Simulation summary

formula & symmetry & theory & result & measured \\
\hline
cubic perovskite CsSrF$_{3}$ & - & r²SCAN & theoretical density 4.26 g/cm^3; energy relative to competing phases 18 meV atom⁻¹; cohesive energy of the solid 4.69 eV per atom & - \\
Li2HgBr4 & I-42m & PBEsol & maximum thickness-shear electromechanical coupling coefficient k² 9.8 %; largest transverse piezoelectric stress coefficient e$_{31}$,f of a film clamped in plane 0.28 C/m2; highest thin-film figure of merit for energy harvesting (e31,f²/ε) 1.1 GPa & - \\
Tc$_{3}$SnAs$_{6}$ & Cmce, No. 64 & r²SCAN+rVV10 & theoretical density 8.36 g/cm^3; energy relative to competing phases -12 meV atom⁻¹; cohesive energy of the solid 4.46 eV per atom & - \\
MgCd$_{2}$MoO$_{6}$ & C2/m, No. 12 & r²SCAN & mean atomic volume 11 A^3/atom & - \\
AlNb(CN$_{2}$)$_{4}$ & P2/c, No. 13 & r²SCAN, of the electrons alone & n$_{max}$ − n$_{min}$ 0.595; refractive index 2.150 & - \\
RbLa$_{2}$CuTeSe$_{3}$ & Cmcm, No. 63 & HSE06 & theoretical min. direct gap 2.04 eV & - \\
Ba$_{2}$SiTe$_{4}$ & P2$_{1}$/m, No. 11 & r²SCAN & magnetization M 0.0 μB/atom & - \\
ZrCl & R-3m, No. 166 & optB86b-vdW & mean atomic volume 22 A^3/atom & volume = 22.37 Å³/atom (diffraction) \\